Computed values

compound & symmetry & case & method & remark & result & observed \\
\hline
rutile-type silica & - & ε = +4.5% along [110], all other strain components zero & BKS (force field) & - & strain energy per atom 29.66 meV atom⁻¹; tension-positive uniaxial stress 25.33 GPa & - \\
NdOBr (neodymium oxybromide) & Cmme, orthorhombic & under uniaxial strain of -0.75% in the [100] direction & DFT (PBEsol) & - & magnetic moment 0.00 μ_B/atom & - \\
Cd2SeTe & P3m1, trigonal & at 2 GPa & bond-order (force field) & - & cell volume per atom 29.2 Å3/atom & - \\
HfV2Si6 & C222 & - & DFT (PBEsol) & - & cell volume per atom 13.7 Å3/atom & - \\
AlIn5P6 & Cm, monoclinic & - & DFT (PBEsol) & - & cell volume per atom 24.5 Å3/atom & - \\
SnTaBa2O6 & P4/mmm, tetragonal & (100) plane strained biaxially by +2.4%, remaining dimensions unchanged & DFT (PBEsol) & - & ⟨d_NN⟩ 2.231 Å; distance from barium to the closest atom in its first coordination shell 2.970 Å; longest Ba bond length in the first coordination shell 3.052 Å & - \\
TiGeO4 & F-43m, cubic & at 1.5 GPa & B3PW91 & - & calculated band gap 6.36 eV & - \\
Hf2TiO6 & P-3m1 & on the lattice of Hf2ZrO6 & DFT (PBEsol) & - & electron effective mass m* 2.16 mₑ & - \\
Bi2TiAlO6 & P4/mmm & at 3 GPa & r2SCAN meta-GGA & - & lattice parameter a 3.847 Å; unit-cell parameter c 7.663 Å; D_calc 8.622 g cm⁻³; ⟨d_NN⟩ 2.046 Å; distance from aluminum to the closest atom in its first coordination shell 1.860 Å; longest Al bond length in the first coordination shell 1.923 Å & - \\
NiPt2ZrGe4 & Pm, monoclinic & under uniaxial strain of +2% in the [010] direction & r2SCAN meta-GGA & - & density of electronic states g(E) within roughly 0.2 eV on either side of the Fermi level 0.472 states/eV per atom & - \\
BaSrZrTiO6 & Pmm2 & -1.6% uniaxial strain along [001] & LAK & - & electron effective mass m* 0.70 mₑ & - \\
Cd3SnSe2Te2 & C2/m, monoclinic & - & MACE-MPA-0 (machine-learned potential) & - & VRH shear modulus G 18.46 GPa; Young's modulus (Voigt–Reuss–Hill average) 46.47 GPa & - \\
Ti3CN2 & C2/m, monoclinic & under biaxial strain of -2% in the (001) plane & GFN1-xTB (tight binding) & - & strain energy per atom 10.21 meV atom⁻¹; mean in-plane stress σ_∥ (positive = tensile) -9.375 GPa & - \\
Ge3Si & R3m, rhombohedral & under biaxial strain of -1.5% in the (0001) plane & DFT (PBEsol) & without LO-TO splitting & highest phonon wavenumber at q = 0 (without LO–TO splitting) 405 cm^-1 & - \\
Cr2PBr2I & Pmm2, orthorhombic & - & rev-vdW-DF2 & - & lattice parameter a 3.658 Å; unit cell dimension b 5.363 Å; unit-cell parameter c 7.466 Å; D_calc 4.780 g cm⁻³; ⟨d_NN⟩ 2.492 Å; distance from phosphorus to the closest atom in its first coordination shell 2.336 Å & - \\
WZrC2 & P3m1 & - & MACE-MPA-0 (machine-learned potential) & - & ΔE_f -0.01 eV/atom & - \\
SrMgF4 (strontium magnesium fluoride) & P4/mmm, tetragonal & - & DFT (PBEsol) & - & cell volume per atom 13.0 Å3/atom & SrMgF4 (P21): volume 13.31 Å³/atom (298 K, diffraction) \\
Al2GaAs3 & Imm2, orthorhombic & at 1.5 GPa & DFT (PBEsol) & - & longest As bond length in the first coordination shell 2.444 Å; ΔV/V_0 -1.983 % & - \\
SrTiO3 (STO) & P4mm, tetragonal & - & DFT-LDA & doubtful: the cell may not be fully relaxed & relative energy E_rel (reference: Amm2 structure) 0.15 meV atom⁻¹ & - \\
Fe2BSb & P21, monoclinic & - & DFT (PBE) & - & density of electronic states g(E) within roughly 0.2 eV on either side of the Fermi level 0.669 states/eV per atom; spin polarization around the Fermi energy -39.87 %; highest spin magnetic moment among all atomic sites 2.315 Bohr magnetons & - \\
WO3 (tungsten(VI) oxide) & P4/nmm, tetragonal & - & DFT (PBE) & - & VRH shear modulus G 90.86 GPa; Young's modulus (Voigt–Reuss–Hill average) 228.2 GPa; second-order elastic constant C11 332.9 GPa; second-order elastic constant C12 190.3 GPa; second-order elastic constant C13 83.61 GPa & - \\
RhAl (rhodium aluminide) & R-3m, rhombohedral & - & DFT (PBEsol) & - & D_calc 7.812 g cm⁻³; ⟨d_NN⟩ 2.565 Å; lattice parameter a 2.844 Å; unit-cell parameter c 11.82 Å; mean bond length between the Rh site and its 12 nearest neighbours 2.705 Å & RhAl (Pm-3m): density 8.1 g/cm³ (X-ray) \\
V2W2Se7Te & P3m1, trigonal & - & PBE+D3(BJ) & - & ΔE_f -0.55 eV/atom & - \\
W2InCuO8 & P2, monoclinic & ε = +2% along [001], all other strain components zero & DFT (PBEsol) & doubtful & electron effective mass m* 2.16 mₑ & - \\
MoWSiN & Pmm2, orthorhombic & ε = +3% along [010], all other strain components zero & r2SCAN meta-GGA & - & density of electronic states g(E) within roughly 0.2 eV on either side of the Fermi level 0.406 states/eV per atom; ⟨v_F⟩ 3.852 10⁵ m/s & - \\
GaIn3Te4 & P3m1, trigonal & - & HSE06@PBE & - & calculated minimum direct energy gap 0.713 eV & - \\
Ni3Pd3FeMn & Pmmm, orthorhombic & under uniaxial strain of +1.6% in the [010] direction & DFT (PBEsol) & - & cell volume per atom 12.6 Å3/atom & - \\
SbNbO4 & Cmmm & - & DFT (PBEsol) & - & ΔE_f -2.05 eV/atom & - \\
cubic LAO & - & - & PBEsol+D3 & - & calculated band gap 3.43 eV & LaAlO3 (perovskite): band gap 5.6 eV (d-state bandgap) \\
W2Mo2S5Se3 & P3m1 & +3% biaxial strain in the (0001) plane, other dimensions held & PBE+D3(BJ) & - & ⟨d_NN⟩ 2.470 Å; distance from sulfur to the closest atom in its first coordination shell 2.431 Å; longest S bond length in the first coordination shell 2.436 Å & - \\
Ga3AlO6 & R3 & +0.8% biaxial strain in the (0001) plane & r2SCAN meta-GGA & - & electron effective mass m* 0.29 mₑ & - \\
cubic molybdenum(VI) oxide & - & same cell size and shape as ReO3 & PET-OMat-S (machine-learned potential) & - & lowest zone-centre optic mode frequency (negative when imaginary) -296.9 cm^-1 & - \\